1. PtGa₂₄B₇N₃₂ (P1): r2SCAN meta-GGA elastic shear modulus 116 GPa, modulus of elasticity 293 GPa
2. KYSiS₄ (P2₁), (011) slab: r2SCAN meta-GGA surface energy per unit area 0.28 J m-2
3. Sr3Ag2Sn3 (Cmcm), (021) surface: r2SCAN+rVV10 work function 2.50 eV
4. TiIrO4 (Cmmm): r2SCAN meta-GGA heat of formation -2.07 eV per atom
5. BaGe₂P₂ (P4₂mc), (001) slab: r2SCAN meta-GGA surface energy per unit area 0.72 J m-2
6. Ni₃Ga (Pm3̄m): r2SCAN meta-GGA bulk modulus B0 203 GPa
7. Mg₃InN (Pm3̄m): r2SCAN meta-GGA heat of formation -0.43 eV per atom
8. Pb₃TiO₅ (P2₁): the study of doping limits (r2SCAN, against HSE06's band edges) n-type Fermi-level pinning position below the conduction band edge 0.91 eV, p-type dopability limit above the valence band edge 0.78 eV
9. niccolite (NiAs): r2SCAN meta-GGA atomic volume 14.1 Å³ per atom [experimental value: volume = 14.07 Å³/atom (diffraction)]
10. Pd₂AuH₂ (I4/mmm), (001) slab: r2SCAN meta-GGA (remark: on (001), nearest to Pd) H₂ dissociation barrier starting from the gas-phase molecule at the r2SCAN level 0.09 eV, r2SCAN dissociative adsorption energy of H₂ (adjacent fragments) -0.25 eV
11. SrCu₂Ga (R3̄m): DFT (PBEsol) bulk modulus B0 60 GPa
12. TaGe (Pnma): r2SCAN meta-GGA atomic volume 17.7 Å³ per atom
13. Cd₂AuAlS₄ (I4̄2m): r2SCAN meta-GGA ε∞ (r2SCAN) 6.12
14. CaGa₅ (P6/mmm), (213̄0) slab: DFT-LDA work function 4.12 eV
15. Ca₂AuN (Cmcm), (011) slab: r2SCAN meta-GGA surface energy per unit area 0.78 J m-2
16. BaTiV₂O₈ (P3̄m1): r2SCAN meta-GGA elastic shear modulus 37 GPa, modulus of elasticity 95 GPa
17. Al₄SiC₄ (P6₃mc): r2SCAN+rVV10 heat of formation -0.20 eV per atom
18. Ti₃GeO₈ (Immm): derived from a search for surface states (r2SCAN) (remark: may differ on a face or cut of like energy) surface-to-bulk band gap ratio (semilocal DFT) 92 %
19. Li₃SbS₄ (Pmn2₁): HSE06+D3 atomic volume 20.4 Å³ per atom
20. HfTe₇Se₈O₃₂ (P1): r2SCANh calculated E_gap 4.22 eV
21. L12 Pt₃Sn (Pm3̄m): DFT-LDA ρ_calc 18.55 g/cc, formation energy with respect to competing phases -67 meV per atom, electronic density of states at the Fermi level N(EF) 0.31 per eV per atom
22. SnTe₃ (P4/mmm), (210) slab: r2SCAN+rVV10 surface energy per unit area 0.33 J m-2
23. ScHf₆N₈ (Fm3̄m): r2SCAN meta-GGA heat of formation -1.93 eV per atom
24. Mn₂FeGe₅ (P4̄n2), dilute limit of Co doping: r2SCAN meta-GGA ΔH_sol(Co) -0.05 eV, enthalpy of dissolution per Co atom at saturation 0.34 eV, Co-induced volume change per dopant atom -0.9 Å3